{"formula": "SiC", "sg": "I4/mmm", "case": "neutral antisite Si on the C sublattice, (001)-oriented, in-plane biaxial strain of +2%, supercell size 32 atoms", "xc": "GGA-PBE", "density of states within about 0.4 eV of the Fermi level [states/eV per atom]": 0.151}
{"formula": "rhombohedral Bi", "sg": "R-3m", "case": "Pb on a lattice site, with 3.12% lead", "xc": "GGA-PBEsol", "remark": "doubtful", "density of states within about 0.4 eV of the Fermi level [states/eV per atom]": 0.289}
{"formula": "TaMoSe4", "sg": "P-6m2", "case": "neutral Se-on-Mo antisite, 24-atom cell", "xc": "PBE+D3(BJ)", "density of states within about 0.4 eV of the Fermi level [states/eV per atom]": 0.513}
{"formula": "LaBC", "sg": "I4mm", "case": "Ba on the La site, 1/8 substitution", "xc": "r²SCAN", "density of states within about 0.4 eV of the Fermi level [states/eV per atom]": 0.369}
{"formula": "delta-MoN", "sg": "P63mc", "xc": "LDA (VWN)", "density of states within about 0.4 eV of the Fermi level [states/eV per atom]": 0.403}
{"formula": "CoAl", "sg": "P4/mmm", "case": "neutral Co monovacancy, (001)-oriented, in-plane biaxial strain of -0.5%, supercell size 32 atoms", "xc": "GGA-PBE", "remark": "doubtful: the average over energy may be far from the value at the Fermi level itself, and can even change the other way", "density of states within about 0.4 eV of the Fermi level [states/eV per atom]": 0.455}
{"formula": "YTaMo3W", "sg": "R3m", "xc": "GGA-PBEsol", "density of states within about 0.4 eV of the Fermi level [states/eV per atom]": 0.577, "energy of mixing from YTaW4 and YTaMo4 in the F-43m structure [meV/atom]": 2.069}
{"formula": "HfTaNbC3", "sg": "P3m1", "case": "Sc on the Ta site, 1/4 substitution", "xc": "GGA-PBEsol", "density of states within about 0.4 eV of the Fermi level [states/eV per atom]": 0.261}
{"formula": "W2NbCrN4", "sg": "P3m1", "xc": "r2SCAN+rVV10", "density of states within about 0.4 eV of the Fermi level [states/eV per atom]": 0.472}
{"formula": "Zr3TaC4", "sg": "R-3m", "case": "neutral Zr monovacancy (site 2 of 2), 32 atoms/cell", "xc": "GGA-PBEsol", "density of states within about 0.4 eV of the Fermi level [states/eV per atom]": 0.287}
{"formula": "MoReSn2S8", "sg": "Pmm2", "case": "neutral S self-interstitial, 24 atoms/cell", "xc": "rev-vdW-DF2", "density of states within about 0.4 eV of the Fermi level [states/eV per atom]": 0.333}
{"formula": "LiMnAs", "sg": "P4/nmm", "measured": "ordered moment = 3.72 μB (for Mn, at 1.6 K, by neutron diffraction, on a powder)", "xc": "GGA-PBE", "density of states within about 0.4 eV of the Fermi level [states/eV per atom]": 0.135, "largest spin moment on one atom [μB]": 3.733}
{"formula": "TaW3S7Se", "sg": "P3m1", "xc": "GFN1-xTB (tight binding)", "density of states within about 0.4 eV of the Fermi level [states/eV per atom]": 0.243}
{"formula": "PdNiSi", "sg": "P31m", "case": "neutral Ni-on-Pd antisite, 27-atom cell", "xc": "GGA-PBEsol", "density of states within about 0.4 eV of the Fermi level [states/eV per atom]": 0.239}
{"formula": "TaNbCo4", "sg": "F-43m", "case": "neutral Nb vacancy, 24-atom cell", "xc": "GGA-PBEsol", "density of states within about 0.4 eV of the Fermi level [states/eV per atom]": 1.430, "spin polarisation near the Fermi level [%]": -11.03}
{"formula": "face-centered cubic Li", "measured": "Li (Im-3m): plasma energy = 6.4 eV (by fitting optical data)", "xc": "GGA-PBEsol", "density of states within about 0.4 eV of the Fermi level [states/eV per atom]": 0.494, "Drude plasma energy (mean over directions) [eV]": 6.655, "resistivity times mean free path, ρλ (mean over directions) [10⁻¹⁶ Ω m²]": 9.325}